DFT results

- Bi4Se3S3 [Pmc21]: r2SCAN+rVV10 enthalpy of formation -0.43 eV atom⁻¹
- Ge2As2Te5 [P-3m1]: hybrid DFT (HSE06) theoretical E_g (direct) 0.60 eV
- BiZnO3 [R3]: r2SCAN+rVV10 cell volume per atom 12.5 Å^3/atom
- HoRu2B2(110) slab [Fddd]: DFT (r2SCAN) electron work function 4.71 eV
- Dy2MgTiO6 [P21/c], window: 600 1400: DFT (PBEsol) phonon frequency ω of the strongest Raman-active mode with 600 < ω < 1400 cm⁻¹ 690 cm⁻¹, dS/dΩ of the strongest Raman line within 600–1400 cm⁻¹ 165.5 10⁻⁹ per cm and steradian, Raman efficiency summed over all non-longitudinal modes between 600 and 1400 cm⁻¹ 166.9 10⁻⁹ per cm and steradian, peak area of the strongest Raman mode in the 600–1400 cm⁻¹ region normalized to the area of the entire spectrum 24 %, maximum zone-center phonon frequency without the nonanalytic correction 690 cm⁻¹
- Sc3BSb [Pm-3m]: r2SCAN, from the Fermi surface mean plasma frequency 3.01 eV
- Cu2ZnSiTeS3 [Cm]: hybrid DFT (HSE06) cell volume per atom 20.2 Å^3/atom
- Cs2P2S6 [Immm]: r2SCAN+rVV10 enthalpy of formation -0.85 eV atom⁻¹
- spinel Co3Se4 [Fd-3m]: r2SCAN+rVV10 with the gap of HSE06, with independent particles k_film(365 nm) 1.88, thin-film refractive index (n) at λ = 365 nm 3.12
- LiNiPO4 [Cmcm]: r2SCAN, with a whole hole full-core-hole (FCH) O 1s photoabsorption cross section at the lowest-energy peak 0.211 Mb, position of the first O K-edge XANES peak (full core hole) 532.49 eV, O K-edge energy at the first inflection point (full core hole) 532.0 eV, O K-edge XAS energy at maximum intensity, E_max (FCH) 536.3 eV
- In2TiO5 [Pnma]: r2SCAN with the gap of HSE06, with independent particles largest principal refractive index at 633 nm 2.25
- Ta2Ru6B [Fm-3m]: DFT (r2SCAN) density 13.20 g/cm3, energy relative to competing phases 13 meV per atom, cohesive energy 7.02 eV atom⁻¹, Fermi-level density of states 0.63 per eV per atom
- Ra2CoO3 [Immm]: r2SCAN+rVV10 enthalpy of formation -2.17 eV atom⁻¹
- HgIn4Te3(010) slab [P2/c]: r2SCAN+rVV10 electron work function 4.25 eV
- post-perovskite CaPtO3: r2SCAN+rVV10 cell volume per atom 11.3 Å^3/atom [observed: volume = 11.40 Å³/atom (diffraction)]
- SbTeI [C2/m]: rev-vdW-DF2 magnetic moment per atom 0.00 μB/atom
- NaInCl3 [R3]: DFT (r2SCAN) theoretical VBM–CBM gap 2.88 eV
- LiAlAs2O7 [C2]: r2SCAN+rVV10 enthalpy of formation -2.03 eV atom⁻¹
- Lu5Ni2Sb [I4/mcm]: DFT (r2SCAN) magnetic moment per atom 0.00 μB/atom
- Zr4Zn2O [C2/m]: DFT (r2SCAN) rigidity modulus 72 GPa, elastic modulus 182 GPa
- ordered MgSnAs0.5P1.5 [C2]: DFT (r2SCAN) cell volume per atom 25.6 Å^3/atom
- Pb7GeO16 [Immm]: DFT (r2SCAN) cell volume per atom 13.5 Å^3/atom
- Li2HgBi [I4/mmm]: r2SCAN+rVV10 signed spin polarisation of the current (majority +, minority −) 0.00 %, root mean square Fermi velocity 12.88 10⁵ m/s, smallest principal plasma frequency 2.12 eV, ρλ figure of merit 18.0 10⁻¹⁶ Ω m², ρ_0λ along the optimal transport axis 12.6 10⁻¹⁶ Ω m², ρ_0λ along the worst transport axis 129.4 10⁻¹⁶ Ω m²
- InGaTe [Imma]: DFT (r2SCAN) cell volume per atom 28.8 Å^3/atom